Computed values

At the MACE-MPA-0 (machine-learned potential) level, β-Sn<sub>3</sub>N<sub>4</sub> shows a cell volume per atom of 17.1 A^3/atom.
According to DFT (PBEsol), a (110)-oriented BaHg surface [Pm-3m] (slab thickness = 14.4 Å) has a mean NN distance of 3.454 angstrom, a film thickness t from the outermost nuclear positions of 11.66 angstrom and a minimum interatomic distance of 3.414 angstrom.
According to DFT (PBEsol), an ultrathin sheet of In<sub>5</sub>GaSe<sub>6</sub> (remark: doubtful) has an ionization potential (IP) of 6.01 eV.
According to DFT (PBE), VCoAg [Imm2] (remark: doubtful) has a bulk modulus K of 149 GPa.
According to PET-OMat-S (machine-learned potential), TiPdSi<sub>2</sub> [Pmc2<sub>1</sub>] has a cell volume per atom of 15.0 A^3/atom.
According to PBE+D3(BJ), Ag [Im-3m] has a cell volume per atom of 17.0 A^3/atom. When Ag (Fm-3m) is measured, the volume is 16.87 Å³/atom (diffraction).
According to rSCAN, substitutional C on the N site (C<sub>N</sub>) (next to 1 Hf, 2 Ti and 3 Zr) in HfZr<sub>4</sub>Ti<sub>2</sub>N<sub>7</sub> [Cm] (14.3% C doping) has an average DOS within approximately ±0.4 eV of the Fermi level of 0.339 states/eV per atom.
At the DFT (PBE) level, a neutral vacant N site (Va<sub>N</sub>) (next to 2 Hf and 4 Ti) in HfTiN<sub>2</sub> [Pmmn] (32-atom supercell) shows an average DOS within approximately ±0.4 eV of the Fermi level of 0.380 states/eV per atom.
At the PET-OMat-S (machine-learned potential) level, a neutral Te-on-Zn antisite in Zn2Cd3S4Te [I-4m2] (30-atom cell, from the pure elements) shows a formation energy E<sub>f</sub> of 2.87 eV.
According to vdW-DF-cx, ScSbSe<sub>2</sub>Te [R3m] has a calculated band gap of 1.12 eV.
At the DFT (PBE) level, a neutral vacant Ba site (Va<sub>Ba</sub>) in cubic BaZrO<sub>3</sub> (40-site supercell, all Δμ = 0 relative to the elemental phases) shows a formation energy E<sub>f</sub> of 8.07 eV.
According to MS2, the (010) surface of SnGeSb2Te5 [Cm] (12.4 Å film) has an ionization potential (IP) of 4.59 eV.